Computed values

| Crystal | Space group | Case | Method | Remark | Heat of formation [eV/atom] | measured |
|---|---|---|---|---|---|---|
| K₂O₄SiSr | #121 | - | GGA-PBEsol | - | -2.38 | - |
| TiN | P63/mmc | started as wurtzite | RPA@r2SCAN | - | -1.58 | TiN (rock-salt (B1), Fm-3m): formation enthalpy -338 kJ/mol (293 K) |
| CaHg₂S₄Zn | #156 | - | MS-PBEl | doubtful: it includes the strain energy of another functional's geometry | -0.64 | - |
| Se₆Sn₃TaTe₂ | #10 | - | MS-B86bl | doubtful: it includes the strain energy of another functional's geometry | -0.30 | - |
| GaInN₃Sc | #156 | - | r²SCAN | - | -0.74 | - |
| GeMgO₃ | #11 | - | r2SCAN+D3(BJ) | - | -2.37 | GeMgO3 (phase not stated): formation enthalpy -1208.3 kJ/mol (298 K) |
| ordered LaAgSi₀.₅Sn₀.₅ | #156 | - | PET-OMat-S (machine-learned potential) | - | -0.59 | - |
| Cu₂Hf₂TaZr₃ | #107 | - | PET-OMat-S (machine-learned potential) | - | -0.04 | - |
| Se₃SiZn | #148 | - | optB86b-vdW | doubtful: it includes the strain energy of another functional's geometry | -0.36 | - |
| AgCNS | R3m | - | rev-vdW-DF2 | - | 0.23 | AgCNS (C2/c): formation enthalpy 88 kJ/mol (298 K) |
| Hg₂MgO₆Zn₃ | #6 | - | SevenNet-l3i5+D3(BJ) (machine-learned potential) | - | -1.24 | - |
| Sc₂Se₄Sn | #12 | - | GGA-PBEsol | - | -1.32 | - |
| Zr3Ta3SiAs2 | P-62m | - | SevenNet-0 (machine-learned potential) | - | -0.75 | - |
| As₂MnRuSr | #22 | - | SevenNet-0 (machine-learned potential) | not the ground state | -0.60 | - |
| ordered LiSn₀.₅Ge₀.₅As | #1 | - | GGA-PBEsol | - | -0.24 | - |
| Ga₂Zn₃ | #164 | - | RPA@r2SCAN | doubtful: it includes the strain energy of another functional's geometry | 0.14 | - |
| In₂SSe₂ | #8 | - | DFT-LDA | doubtful: it includes the strain energy of another functional's geometry | -0.50 | - |
| MoRuHg | I4mm | - | PET-OMAD-S (machine-learned potential) | - | 0.23 | - |
| B₂LaNi₂ | #15 | - | GGA-PBEsol | - | -0.48 | - |
| F₃MoO₃Rb₃ | #146 | - | r²SCAN | - | -2.66 | - |
| AlNbO₄ | #216 | - | DFT-LDA | - | -2.94 | - |
| AlHfNiRu | #216 | - | DFT-LDA | - | -0.67 | - |
| ordered Hf₀.₂₅Zr₀.₇₅Br₂ | #160 | - | DFT-LDA | doubtful: it includes the strain energy of another functional's geometry | -1.67 | - |
| C₄Mo₂SiZr | #156 | - | TPSS | doubtful: it includes the strain energy of another functional's geometry | 0.08 | - |
| Ag₂Ga₂LaSr | #164 | - | r²SCAN | - | -0.44 | - |
| AuPdZr₂ | #123 | - | MS-PBEl | - | -0.63 | - |
| AlPdTe₄ | #12 | - | PET-OMAD-S (machine-learned potential) | - | -0.30 | - |
| PtNO2F6 | Cmmm | - | rev-vdW-DF2 | doubtful: it includes the strain energy of another functional's geometry | -1.01 | - |
| RaGaO6I | P312 | - | r²SCAN | - | -1.59 | - |
| NbO₅V | #31 | - | r2SCAN+D3(BJ) | - | -2.64 | - |
| CdO₈Sn₃Zn | #8 | - | HSE | - | -1.51 | - |
| CuHfInPt | #216 | - | WC | - | -0.58 | - |